LaAlTe₂ [Pm], -3.6% [001] uniaxial strain, lateral dimensions fixed; evGW@r2SCAN; calculated band gap 0.78 eV
AgCu₂In [Ama2]; SCAN; calculated band gap 0.00 eV
Ga₃AlAsSb₂P [Pm]; HSE06 hybrid DFT; calculated band gap 0.95 eV
In3GaPSb3 [Pm], +3% shear strain between [001] and [010]; DFT (PBEsol); calculated band gap 0.00 eV
Ga₂Se₂Te [I4₁md], uniaxial [001] strain of -3%; r2SCAN meta-GGA; calculated band gap 2.08 eV
CuBS₂ [I-42d], uniaxial [110] strain of +1%; EV93; calculated band gap 1.91 eV; vs observed: unstrained CuBS2 (I-42d): band gap = 3.61 eV (powder, UV-Vis diffuse reflectance)
BaNiSnGe₂ [I4mm]; PBEsol+DMFT; calculated band gap 0.00 eV
TeS2 [P-3m1], -1.5% biaxial strain in the (0001) plane; TPSSh; calculated band gap 0.90 eV
LuRhF₆ [R-3]; DSH; calculated band gap 8.45 eV
Sr₃Ti₂ZrO₉ [P-3m1], biaxial ε∥ = -2.4%, (0001) plane; HSE06 hybrid DFT; calculated band gap 3.70 eV
B19 WIr [Pmma], ε_biax = +1.6% in the (001) plane, all other strains zero; HSE06 hybrid DFT; calculated band gap 0.00 eV
CuAu-ordered CuAlSe₂; GW (G₀W₀@HSE06); calculated band gap 2.36 eV; vs observed: CuAlSe2 (I-42d): band gap = 2.72 eV (298 K, direct)